Simulation summary

| Compound | Space group | System | Method | Result | measured |
|---|---|---|---|---|---|
| Rb2CdSiTe4 | No. 121 | - | PET-OMAD-S (machine-learned potential) | Voigt–Reuss–Hill shear modulus 8.51 GPa; Hill Young's modulus E_H 21.82 GPa; elastic modulus C11 28.13 GPa; elastic modulus C12 9.45 GPa; elastic modulus C13 7.98 GPa; elastic modulus C33 46.08 GPa | - |
| CsGeSb | No. 186 | - | MACE-MPA-0 (machine-learned potential) | Voigt–Reuss–Hill shear modulus 18.16 GPa; Hill Young's modulus E_H 46.14 GPa; elastic modulus C11 54.75 GPa; elastic modulus C12 19.51 GPa; elastic modulus C13 21.68 GPa; elastic modulus C33 67.67 GPa | - |
| Ta3Ag2 | I4/mmm | - | MACE-MPA-0 (machine-learned potential) | Voigt–Reuss–Hill shear modulus 38.66 GPa; Hill Young's modulus E_H 104.7 GPa; elastic modulus C11 192.7 GPa; elastic modulus C12 144.5 GPa; elastic modulus C13 114.0 GPa; elastic modulus C33 104.2 GPa | - |
| CuAgAl2Te4 | No. 40 | - | PET-MAD-S 1.6 (machine-learned potential) | Voigt–Reuss–Hill shear modulus 16.42 GPa; Hill Young's modulus E_H 44.15 GPa; ω_max(Γ) of the simulation cell 354.2 cm-1; total energy with respect to the I-4-ordered phase 60.99 meV/atom; Poisson's ratio ν_H in the Hill approximation 0.345; speed of sound (longitudinal, polycrystalline) 3.645 km s⁻¹ | - |
| Ca2AlNbO6 | Fm-3m | on the lattice of Sr2AlNbO6 | DFT-r2SCAN | Voigt–Reuss–Hill shear modulus 99.33 GPa; Hill Young's modulus E_H 245.9 GPa; elastic modulus C11 279.2 GPa; elastic modulus C12 94.81 GPa; elastic modulus C44 104.4 GPa | - |
| Hf2Cu2GeSiSb2 | P-4m2 | - | PET-OMat-S (machine-learned potential) | Voigt–Reuss–Hill shear modulus 37.68 GPa; Hill Young's modulus E_H 100.8 GPa; elastic modulus C11 163.8 GPa; elastic modulus C12 87.02 GPa; elastic modulus C13 82.57 GPa; elastic modulus C33 117.6 GPa | - |
| Ta3Nb2Ni | Cmmm | - | MACE-MPA-0 (machine-learned potential) | Voigt–Reuss–Hill shear modulus 55.18 GPa; Hill Young's modulus E_H 151.4 GPa; Poisson's ratio ν_H in the Hill approximation 0.372; speed of sound (longitudinal, polycrystalline) 4.600 km s⁻¹; speed of sound (shear waves, polycrystal) 2.075 km s⁻¹; Debye temperature from elastic wave velocities 270.9 K | - |
| CaTiSeO6 | P312 | on the lattice of CaGeSeO6 | DFT-PBEsol | Voigt–Reuss–Hill shear modulus 53.01 GPa; Hill Young's modulus E_H 140.2 GPa; elastic modulus C11 272.9 GPa; elastic modulus C12 148.8 GPa; elastic modulus C13 73.11 GPa | - |
| Al2SbBi | No. 115 | - | PET-OMAD-S (machine-learned potential) | Voigt–Reuss–Hill shear modulus 26.39 GPa; Hill Young's modulus E_H 66.69 GPa; elastic modulus C11 88.24 GPa; elastic modulus C12 19.12 GPa; elastic modulus C13 34.75 GPa; elastic modulus C33 69.25 GPa | - |
| CaCu | No. 194 | - | SevenNet-l3i5 (machine-learned potential) | Voigt–Reuss–Hill shear modulus 8.87 GPa; Hill Young's modulus E_H 23.17 GPa; elastic modulus C11 57.02 GPa; elastic modulus C12 38.49 GPa; elastic modulus C13 7.81 GPa; elastic modulus C33 14.64 GPa | - |
| Ti5Sn | No. 65 | - | DFT-HSE06 | Voigt–Reuss–Hill shear modulus 68.62 GPa; Hill Young's modulus E_H 173.5 GPa; Poisson's ratio ν_H in the Hill approximation 0.265; speed of sound (longitudinal, polycrystalline) 6.186 km s⁻¹; speed of sound (shear waves, polycrystal) 3.500 km s⁻¹; Debye temperature from elastic wave velocities 444.8 K | - |
| MnIr4Al5 | No. 123 | - | SevenNet-0 (machine-learned potential) | Voigt–Reuss–Hill shear modulus 29.87 GPa; Hill Young's modulus E_H 84.10 GPa; elastic modulus C11 176.6 GPa; elastic modulus C12 146.3 GPa; elastic modulus C13 138.8 GPa; elastic modulus C33 166.7 GPa | - |
| Sr2PtPd3Ga4 | No. 115 | - | PET-OMat-S (machine-learned potential) | Voigt–Reuss–Hill shear modulus 15.60 GPa; Hill Young's modulus E_H 43.81 GPa; elastic modulus C11 110.3 GPa; elastic modulus C12 42.71 GPa; elastic modulus C13 72.35 GPa; elastic modulus C33 92.99 GPa | - |
| In4Ga2P5As | No. 156 | - | PET-MAD-S 1.6 (machine-learned potential) | Voigt–Reuss–Hill shear modulus 34.02 GPa; Hill Young's modulus E_H 87.08 GPa; elastic modulus C11 115.0 GPa; elastic modulus C12 43.54 GPa; elastic modulus C13 35.43 GPa; elastic modulus C33 134.9 GPa | - |
| BeAg2GeO4 | No. 82 | - | DFT-PBEsol | Voigt–Reuss–Hill shear modulus 20.98 GPa; Hill Young's modulus E_H 59.73 GPa; elastic modulus C11 179.3 GPa; elastic modulus C12 123.5 GPa; elastic modulus C13 110.8 GPa | - |
| ScInSe2 | No. 164 | - | PET-MAD-S 1.6 (machine-learned potential) | Voigt–Reuss–Hill shear modulus 20.51 GPa; Hill Young's modulus E_H 52.05 GPa; elastic modulus C11 73.39 GPa; elastic modulus C12 18.40 GPa; elastic modulus C13 19.71 GPa; elastic modulus C33 75.43 GPa | - |
| AuAlSe2 | No. 166 | - | PET-OMAD-S (machine-learned potential) | Voigt–Reuss–Hill shear modulus 29.87 GPa; Hill Young's modulus E_H 77.65 GPa; Poisson's ratio ν_H in the Hill approximation 0.300 | - |
| PtRu8 | No. 139 | - | MACE-MPA-0 (machine-learned potential) | Voigt–Reuss–Hill shear modulus 201.2 GPa; Hill Young's modulus E_H 497.0 GPa; elastic modulus C11 595.0 GPa; elastic modulus C12 124.7 GPa; elastic modulus C13 215.7 GPa; elastic modulus C33 516.1 GPa | - |
| Hf2FeN | R-3m | - | MACE-MPA-0 (machine-learned potential) | Voigt–Reuss–Hill shear modulus 57.83 GPa; Hill Young's modulus E_H 150.3 GPa; elastic modulus C11 257.6 GPa; elastic modulus C12 111.1 GPa; elastic modulus C13 64.05 GPa; elastic modulus C33 170.3 GPa | - |
| PbCa3O4 | No. 221 | - | SevenNet-l3i5 (machine-learned potential) | Voigt–Reuss–Hill shear modulus 53.12 GPa; Hill Young's modulus E_H 134.0 GPa; elastic modulus C11 172.6 GPa; elastic modulus C12 54.04 GPa; elastic modulus C44 49.36 GPa; Poisson's ratio ν_H in the Hill approximation 0.261 | - |
| Co3PtCu4 | P2/m | - | EAM (force field) | Voigt–Reuss–Hill shear modulus 55.61 GPa; Hill Young's modulus E_H 148.1 GPa; Poisson's ratio ν_H in the Hill approximation 0.332; speed of sound (longitudinal, polycrystalline) 4.458 km s⁻¹; speed of sound (shear waves, polycrystal) 2.236 km s⁻¹; Debye temperature from elastic wave velocities 329.1 K | - |
| Rb3TcH6 | Fm-3m | - | DFT-PBEsol | Voigt–Reuss–Hill shear modulus 13.97 GPa; Hill Young's modulus E_H 34.95 GPa; elastic modulus C11 50.23 GPa; elastic modulus C12 9.96 GPa; elastic modulus C44 10.90 GPa; Poisson's ratio ν_H in the Hill approximation 0.251 | - |
| Mn2Hf2CSi2 | No. 139 | - | PET-OMat-S (machine-learned potential) | Voigt–Reuss–Hill shear modulus 98.65 GPa; Hill Young's modulus E_H 247.6 GPa; elastic modulus C11 307.5 GPa; elastic modulus C12 132.5 GPa; elastic modulus C13 72.67 GPa; elastic modulus C33 345.5 GPa | - |
| KIn3I4 | Cmmm | - | DFT-PBEsol | Voigt–Reuss–Hill shear modulus 6.54 GPa; Hill Young's modulus E_H 17.32 GPa; Poisson's ratio ν_H in the Hill approximation 0.325; speed of sound (longitudinal, polycrystalline) 2.351 km s⁻¹; speed of sound (shear waves, polycrystal) 1.197 km s⁻¹ | - |
| SrMg2NiF8 | No. 10 | - | DFT-PBEsol | Voigt–Reuss–Hill shear modulus 34.04 GPa; Hill Young's modulus E_H 90.48 GPa; largest atomic spin magnetic moment 1.691 Bohr magnetons; Poisson's ratio ν_H in the Hill approximation 0.329; speed of sound (longitudinal, polycrystalline) 5.966 km s⁻¹; speed of sound (shear waves, polycrystal) 3.011 km s⁻¹ | - |
| TaRu2Al5 | No. 139 | at 6 GPa | PET-OMAD-S (machine-learned potential) | Voigt–Reuss–Hill shear modulus 98.02 GPa; Hill Young's modulus E_H 247.4 GPa; elastic modulus C11 301.4 GPa; elastic modulus C12 109.4 GPa; elastic modulus C13 118.5 GPa; elastic modulus C33 266.6 GPa | - |
| Ni3Pd3Ga2 | No. 47 | - | MACE-MPA-0 (machine-learned potential) | Voigt–Reuss–Hill shear modulus 63.30 GPa; Hill Young's modulus E_H 167.3 GPa; Poisson's ratio ν_H in the Hill approximation 0.322; speed of sound (longitudinal, polycrystalline) 4.940 km s⁻¹; speed of sound (shear waves, polycrystal) 2.533 km s⁻¹; Debye temperature from elastic wave velocities 356.0 K | - |
| KBiRu2O6 | No. 123 | - | SevenNet-l3i5 (machine-learned potential) | Voigt–Reuss–Hill shear modulus 46.84 GPa; Hill Young's modulus E_H 129.3 GPa; elastic modulus C11 237.4 GPa; elastic modulus C12 124.6 GPa; elastic modulus C13 160.9 GPa; elastic modulus C33 277.6 GPa | - |
| ZrSeS4 | No. 10 | - | r2SCAN+D3(BJ) | Voigt–Reuss–Hill shear modulus 24.32 GPa; Hill Young's modulus E_H 59.78 GPa; Poisson's ratio ν_H in the Hill approximation 0.229 | - |
| double perovskite Cs2NaInCl6 | - | - | DFT-r2SCAN | Voigt–Reuss–Hill shear modulus 13.26 GPa; Hill Young's modulus E_H 33.28 GPa; elastic modulus C11 43.56 GPa; elastic modulus C12 12.10 GPa; elastic modulus C44 11.83 GPa | - |
| V15Fe | No. 65 | - | PET-OMat-S (machine-learned potential) | Voigt–Reuss–Hill shear modulus 21.47 GPa; Hill Young's modulus E_H 61.88 GPa; Poisson's ratio ν_H in the Hill approximation 0.441; speed of sound (longitudinal, polycrystalline) 5.623 km s⁻¹; speed of sound (shear waves, polycrystal) 1.823 km s⁻¹; Debye temperature from elastic wave velocities 261.6 K | V15Fe (alloy, Im-3m): shear modulus = 51.7 GPa (ultrasonic pulse-echo) |
| V5MoC4 | No. 83 | - | SevenNet-l3i5 (machine-learned potential) | Voigt–Reuss–Hill shear modulus 53.29 GPa; Hill Young's modulus E_H 148.2 GPa; elastic modulus C11 320.2 GPa; elastic modulus C12 214.4 GPa; elastic modulus C13 145.1 GPa; elastic modulus C33 381.0 GPa | - |